Computed values

* cubic PO<sub>2</sub> (Im-3): HSE06+D3(BJ) calculated minimum direct band gap 5.002 eV
* tetragonal Sc<sub>6</sub>Co<sub>2</sub>NiPt<sub>3</sub> (I4mm): r2SCAN (remark: doubtful) mean atomic volume 16.7 Å3/atom
* orthorhombic MoFe<sub>4</sub> (Fmmm): r2SCAN+rVV10 mean atomic volume 12.3 Å3/atom
* Ca3W2N6 (I4/mmm), -3.6% biaxial strain in the (001) plane, other dimensions held: PET-MAD-S 1.6 (machine-learned potential) lowest Γ-point phonon frequency excluding acoustic modes (imaginary reported as negative) 69.02 cm-1
* monoclinic CdY<sub>4</sub>Se<sub>7</sub> (Cm): PBEsol mean atomic volume 24.7 Å3/atom
* K2ThSnS4 (P2/m): r2SCAN mean atomic volume 28.1 Å3/atom
* monoclinic Si<sub>6</sub>GeCSn<sub>4</sub> (C2): HSE06 mean atomic volume 22.6 Å3/atom
* orthorhombic In<sub>4</sub>NAs<sub>3</sub> (Amm2), (001)-plane biaxial strain: -0.75%: r2SCAN (remark: without LO-TO splitting) top zone-centre optical mode 439 cm-1
* tetragonal CaBeSe<sub>2</sub> (I-42d): HSE06 calculated band-gap energy 3.27 eV
* HgMg3Se4 (P-43m): PBEsol electron effective mass 0.13 m₀
* K3Ag3BiP (R3m): r2SCAN (remark: doubtful) electron effective mass 0.29 m₀
* trigonal Sn<sub>3</sub>Ge<sub>4</sub>C (P3m1), uniaxial [0001] strain of +1%: HSE03 E(ε) − E(0) 1.112 meV atom⁻¹, uniaxial stress (tension positive) 1.443 GPa
* orthorhombic AlAsO<sub>4</sub> (Cmmm): r2SCAN enthalpy of formation -2.17 eV per atom [lab value: AlAsO4 (P3121): formation enthalpy = -2.4721 eV/atom (298.15 K)]
* tetragonal ordered In<sub>0.8</sub>Ga<sub>0.2</sub>Sb (I-4): PET-MAD-S 1.6 (machine-learned potential) C<sub>44</sub> 29.61 GPa, ν<sub>H</sub> 0.284, empirically estimated Vickers hardness 3.347 GPa, polycrystalline longitudinal sound velocity 3.617 km s⁻¹, aggregate shear-wave velocity V<sub>S</sub> 1.988 km s⁻¹, elastic Debye temperature θ<sub>D</sub> 204.3 K
* Ba2AlTaO6 (Fm-3m): HSE06 calculated minimum direct band gap 5.145 eV
* rhombohedral Li<sub>4</sub>SrAs<sub>2</sub> (R-3m): PBEsol C<sub>13</sub> 10.82 GPa, C<sub>33</sub> 85.63 GPa, C<sub>44</sub> 26.60 GPa, ν<sub>H</sub> 0.167, polycrystalline longitudinal sound velocity 5.021 km s⁻¹, aggregate shear-wave velocity V<sub>S</sub> 3.176 km s⁻¹
* orthorhombic GaAsO<sub>4</sub> (C222<sub>1</sub>): r2SCAN+D3(BJ)-ATM enthalpy of formation -1.65 eV per atom [lab value: GaAsO4 (P3121): formation enthalpy = -240.6 kcal/mol (298 K)]
* tetragonal Ta<sub>5</sub>MoPt<sub>2</sub> (P-4m2): r2SCAN mean atomic volume 16.9 Å3/atom
* TaRh (Pnma): PET-OMat-S (machine-learned potential) compression modulus 222 GPa
* cubic CuZn<sub>3</sub>Te<sub>4</sub> (P-43m): PBEsol DOS near E<sub>F</sub> (about ±0.2 eV) 0.469 states/eV per atom
* roquesite (CuInS<sub>2</sub>): PBEsol compression modulus 76 GPa [lab value: bulk modulus = 75 GPa]
* triclinic ScZn<sub>2</sub>SbS<sub>5</sub>O (P1): PBEsol mean atomic volume 18.3 Å3/atom
* cubic HfNb<sub>3</sub>C<sub>4</sub> (Pm-3m): PBEsol DOS near E<sub>F</sub> (about ±0.2 eV) 0.313 states/eV per atom
* tetragonal Ag<sub>2</sub>RaSiS<sub>4</sub> (I-42m): PET-MAD-S 1.6 (machine-learned potential) (remark: without LO-TO splitting) top zone-centre optical mode 485 cm-1
* HfZrCoNi (Amm2), +2% biaxial strain in the (001) plane: HSE06 calculated band-gap energy 0.00 eV
* tetragonal TiNb<sub>2</sub>Al<sub>2</sub> (P4/mbm): r2SCAN enthalpy of formation -0.33 eV per atom
* Mg4ZnCdS6 (C2/m), at 20 GPa: PBEsol mean atomic volume 14.8 Å3/atom
* orthorhombic CaLaPdZn<sub>2</sub> (Imm2), (100)-plane biaxial strain: +2.4%: HSEsol (remark: without LO-TO splitting) top zone-centre optical mode 214 cm-1
* monoclinic Cs<sub>5</sub>K<sub>3</sub>S<sub>2</sub>Se<sub>2</sub> (Cm), uniaxial [100] strain of -1.2%: PET-OMat-S (machine-learned potential) mean atomic volume 44.5 Å3/atom
* CdGeN2 (I-42d): LAK calculated band-gap energy 1.33 eV
* Sc2AsPS8 (P1): r2SCAN+D3(BJ) electron effective mass 0.89 m₀
* rhombohedral K<sub>3</sub>Na<sub>3</sub>SbAs<sub>2</sub>H<sub>3</sub> (R3): PBEsol (remark: doubtful) ε<sub>∞</sub> (isotropic average) 5.826, n<sub>avg</sub> (long-wavelength limit, mean over directions) 2.414